{"compound": "Co4Al3Ge", "space_group": "P4/mmm", "system": "-3% biaxial strain in the (001) plane", "method": "BEEF-vdW", "net moment [μB per atom]": 0.15}
{"compound": "Mn2CoGa", "space_group": "F-43m", "system": "+1.2% biaxial strain in the (001) plane", "lab value": "unstrained Mn2CoGa (F-43m): saturation moment per atom = 0.5125 μB (polycrystal, 5 K, SQUID VSM magnetisation)", "method": "mBEEF", "net moment [μB per atom]": 2.00}
{"compound": "tetragonal Mn₂FeAl₃", "space_group": "P4/mmm, no. 123", "system": "shear strain of +4.5% between the [001] and [110] directions", "method": "PBEsol+SOC", "net moment [μB per atom]": 0.69}
{"compound": "orthorhombic Hf₂CrN", "space_group": "Immm, no. 71", "system": "cell parameters taken from Hf₂TiN", "method": "HSE", "net moment [μB per atom]": 0.60}
{"compound": "orthorhombic ZnVO₃", "space_group": "Cmcm, no. 63", "method": "r2SCAN+D3(BJ)-ATM", "net moment [μB per atom]": 0.20}
{"compound": "tetragonal PbNi₂Sn₂O₇", "space_group": "I4/mmm, no. 139", "method": "DFT-LDA", "remark": "not the ground state", "net moment [μB per atom]": 0.30}
{"compound": "rhombohedral La₂Co₃Ni", "space_group": "R3̄m, no. 166", "method": "WC", "net moment [μB per atom]": 0.23}
{"compound": "orthorhombic SrCaMn₄Ge₄", "space_group": "Cmmm, no. 65", "method": "r2SCAN+rVV10", "net moment [μB per atom]": 1.56}
{"compound": "cubic MnSn₄", "space_group": "Im3̄m, no. 229", "method": "PBEsol+SOC", "net moment [μB per atom]": 0.66}
{"compound": "cubic CoAl₂", "space_group": "Fm3̄m, no. 225", "system": "cell parameters taken from PtAl₂", "method": "r²SCAN", "net moment [μB per atom]": 0.00}
{"compound": "trigonal V₃ZrS₅Te₃", "space_group": "P3m1, no. 156", "method": "BEEF-vdW", "net moment [μB per atom]": 0.28}
{"compound": "CsCl-type CoSi", "space_group": "Pm3̄m, no. 221", "system": "ε_biax = -1.5% in the (001) plane", "method": "HSE", "net moment [μB per atom]": 0.47}
{"compound": "Co2MnFe", "space_group": "P4/mmm", "method": "PBEsol+SOC", "net moment [μB per atom]": 2.23}
{"compound": "MoCoAl5", "space_group": "P4/mmm", "method": "GGA-PBEsol", "net moment [μB per atom]": 0.10}
{"compound": "hexagonal AgCuFe₂O₄", "space_group": "P6̄m2, no. 187", "method": "SCAN+rVV10", "net moment [μB per atom]": 0.79}
{"compound": "Ni2SiO4", "space_group": "Fd-3m", "method": "LDA+U", "net moment [μB per atom]": 0.57}